First-principles data

Formula; Space group; System; Functional; Remark; Result; experimental value
TaBaNO2; P4mm, No. 99; -; HLE16; -; computed bandgap 1.6 eV; TaBaNO2 (cubic perovskite, Pm-3m): band gap = 1.8 eV (powder, diffuse reflectance)
TlMgCl3; Pm-3m, No. 221; -; AM05; -; cell volume per atom 25 Å^3/atom; -
SnPbS2; P-3m1; -; DFT-LDA; -; cell volume per atom 24 Å^3/atom; -
Cs2GeF2Cl4; I4/mmm, No. 139; external pressure of 4 GPa; r2SCAN meta-GGA; -; "a 6.538 Å; length of lattice vector c 9.901 Å; density ρ 4.067 g/cm^3; nearest-neighbor distance averaged over all atoms 2.359 Å; minimum first-shell coordination distance d_min of F 1.816 Å; d_max from F to its first coordination shell 1.816 Å"; -
Ni2MoSi2; P4/mbm, No. 127; -; DFT (PBEsol); -; "average DOS within approximately ±0.2 eV of the Fermi level 0.154 states/eV per atom; modulus of rigidity (Hill average) 119.4 GPa; VRH Young's modulus 305.7 GPa; second-order elastic constant C11 420.9 GPa; second-order elastic constant C12 141.7 GPa; second-order elastic constant C13 142.5 GPa"; -
HgCdSe2; R3m, No. 160; -; rVV10; -; cell volume per atom 31 Å^3/atom; -
Zn2AsN3; Cmc2_1, No. 36; -; DFT-LDA; -; effective mass of electrons 0.19 mₑ; -
Sn2Pb2MgS5; Imm2, No. 44; -; MACE-MPA-0 (machine-learned potential); -; cell volume per atom 25 Å^3/atom; -
ScLaSe2O2; Aea2, No. 41; -; r2SCAN+D3(BJ)-ATM; doubtful; direction-averaged hole mass mh (harmonic mean) 0.522 mₑ; -
Pt3Ta4; P6/mmm, No. 191; constrained to the Ta4Co3 lattice; optB86b-vdW; doubtful; average DOS within approximately ±0.2 eV of the Fermi level 0.450 states/eV per atom; -
Pb4GeSn3; Cmm2; -; r2SCAN+SOC; -; average DOS within approximately ±0.2 eV of the Fermi level 0.143 states/eV per atom; -
NiRhCaSi2; I-4m2, No. 119; +2.4% axial strain in the [110] direction; HSE06 hybrid DFT; -; computed bandgap 0.0 eV; -
Al3GaP3Sb; Amm2, No. 38; -; DFT (PBEsol); -; cell volume per atom 22 Å^3/atom; -
ThSrBr6; R-3, No. 148; constrained to the SrThCl6 lattice; SG4; -; computed min. direct gap 4.187 eV; -
ZrW2S5Se; Cm; -; rVV10; -; cell volume per atom 21 Å^3/atom; -
Mo3TaTi2; P3m1, No. 156; -; r2SCAN meta-GGA; -; "ab-plane electron-phonon resistivity at 300 K 25.14 μΩ cm; c-axis electron-phonon resistivity at 300 K 21.31 μΩ cm; total EPC strength λ 0.508; conduction-electron mean free path at 300 K 4.076 nm"; -